DFT (PBEsol) gives a (112̄0)-oriented VGaC₂ surface (space group P3m1) (t_film = 6.7 Å) a mean nearest-neighbour distance of 1.863 Å, a slab thickness d between the centres of the outermost atoms of 6.459 Å and a closest atom–atom distance of 1.365 Å.
HSE06 hybrid DFT gives a (010)-oriented wurtzite-derived ZnSiN₂ surface (t_film = 9.5 Å) a calculated bandgap energy of 3.79 eV.
r2SCAN meta-GGA predicts that a (110)-oriented Al₃CuNiIr surface (space group P4mm) (t_film = 4.2 Å) has a work function φ of 4.83 eV.
PBE+rVV10L gives neutral V(S) (site 4 of 4) in Ga₃InS₄ (space group P3m1) (32-site supercell, all Δμ = 0 relative to the elemental phases) (remark: doubtful: it includes the strain energy of another functional's geometry) an energy of formation of 1.68 eV.
DFT (PBEsol) predicts that In₄Te₃S₃ (space group P1) has an enthalpy of formation of -0.38 eV atom⁻¹.
DFT (PBEsol) predicts that Al₄Co (space group I4/m) has a V/N of 13.9 Å3/atom.
PBE+D3(BJ) gives a 2D form of BiSbI₆ (space group P312) (3L) a cleaving energy of 0.21 J m⁻².
DFT-LDA gives Al6SiGe (space group P-6m2) a compression modulus of 81 GPa.
DFT (PBE) gives Ga(In) (next to 3 N and 1 P) in In₂PN (space group P3m1) (sublattice concentration 1/18) an a of 3.857 Å, a c of 6.429 Å, an average distance from the dopant site to its 4 nearest neighbors of 2.206 Å and a ΔV_atom/V_atom of -1.346 %.
DFT (PBEsol) predicts that a (112̄0)-oriented Co₃Ru₄ surface (space group R3̄m) (t_film = 3.9 Å) has a mean nearest-neighbour distance of 2.392 Å, a slab thickness d between the centres of the outermost atoms of 2.434 Å and a closest atom–atom distance of 2.239 Å.
revTPSS gives a (112̄0)-oriented AsP surface (space group R3m) (t_film = 5.4 Å) (remark: doubtful: it includes the strain energy of another functional's geometry) a surface formation energy of 0.52 J m⁻².
DFT (PBE) gives a (010)-oriented Nb₂CN surface (space group Pmmn) (t_film = 6.6 Å) a work function φ of 3.32 eV.
HSE06@PBE gives a 2D form of Ga₂TeSe (space group P3m1) (4L) a calculated minimum direct energy gap of 0.986 eV. In experiments on GaTe0.5Se0.5 (alloy, monoclinic, C2/m), the band gap is 1.8 eV (nanostructure, photoluminescence).
DFT-LDA gives a (100)-oriented AgYTe₂ surface (space group P4̄2₁m) (t_film = 10.4 Å) a conduction band minimum below the vacuum level of 4.76 eV.
r2SCAN meta-GGA predicts that neutral Liᵢ in wurtzite SiC (-0.75% biaxial (0001) strain, 48-atom supercell, Si-rich conditions) (remark: doubtful) has an energy of formation of 3.41 eV.
DFT (PBE) predicts that the (100) surface of HfTiO4 (space group C2/m) (15.0 Å film) has an ionization energy of 5.96 eV.
DFT-LDA gives a (101)-oriented BiY₂O₂ surface (space group I4/mmm) (t_film = 3.7 Å) a D(E) averaged from about 0.2 eV below to about 0.2 eV above EF of 0.338 states/eV per atom.
DFT (PBE) predicts that Sc2B2S5O (space group C2) has a mean nearest-neighbour distance of O of 1.373 Å and a mean nearest-neighbour distance of S of 1.827 Å.
DFT (PBEsol) gives Sr(Y) (site 1 of 2) in AlSc₂Y₂N₅ (space group R3m) (sublattice concentration 1/6) an a of 3.243 Å, a c of 39.55 Å, an average distance from the dopant site to its 6 nearest neighbors of 2.491 Å and a ΔV_atom/V_atom of 1.427 %.
PBE+D3(BJ) predicts that Bi₄SeTe₅ (space group Pm) has an enthalpy of formation of -0.24 eV atom⁻¹.
DFT (PBE) gives a (0001)-oriented hcp Ru surface (space group P6₃/mmc) (t_film = 4.3 Å) a calculated bandgap energy of 0.00 eV. In experiments on bulk Ru (P63/mmc), the band gap is 0 eV (a metal, no gap).
HSE06@PBE predicts that a (100)-oriented film of Mg₂Ge₃O₈ (thickness t ≈ 10 Å (ordered-cell indices)) has an ionization energy of 6.91 eV.
r2SCAN meta-GGA gives the (11-20) surface of NiAs-type CrTe (space group P63/mmc) (10.1 Å film) a calculated bandgap energy of 0.00 eV. Measurements on bulk CrTe (B8_1 (NiAs type), P63/mmc) find a band gap of 0 eV (metallic, no gap).
DFT (PBEsol) gives a (100)-oriented ZrGeO₄ surface (space group I4̄m2) (t_film = 7.6 Å) an ionization energy of 6.67 eV.
DFT-LDA gives a 2D form of rhombohedral BiI₃ (space group R3̄) (1 layer thick) a cleaving energy of 0.14 J m⁻².
r2SCAN meta-GGA predicts that Hf(W) in MoWGe₂Si₂ (space group Amm2) (doped with 16.7% hafnium) has a D(E) averaged from about 0.4 eV below to about 0.4 eV above EF of 0.217 states/eV per atom.
PBEsol+D3(BJ) predicts that a (001)-oriented SnSe₂ surface (space group Fd3̄m) (t_film = 11.1 Å) (remark: doubtful: it includes the strain energy of another functional's geometry) has a surface formation energy of 0.61 J m⁻².
r2SCAN meta-GGA gives the (100) surface of KLaHf2O6 (space group I-42m) (8.5 Å film) an ionization energy of 6.11 eV.
DFT (PBEsol) gives neutral Ga(As) in CuAu-ordered Ga₂PAs (32-site supercell, all Δμ = 0 relative to the elemental phases) an energy of formation of 2.19 eV.
DFT (PBEsol) gives Pt₃Ti₃Ge₂Si (space group P3m1) a harmonic mean of the directional hole effective masses of 0.685 m₀.
DFT (PBEsol) gives N(O) in Cs₂O (space group Pnnm) (sublattice concentration 1/8) an a of 6.297 Å, a lattice parameter b of 7.183 Å, a c of 4.226 Å, an average distance from the dopant site to its 4 nearest neighbors of 2.850 Å and a ΔV_atom/V_atom of 0.616 %.
HSE06 hybrid DFT predicts that a (001)-oriented film of ZnMgO₂ (thickness ≈ 11 Å) has a calculated minimum direct energy gap of 4.417 eV.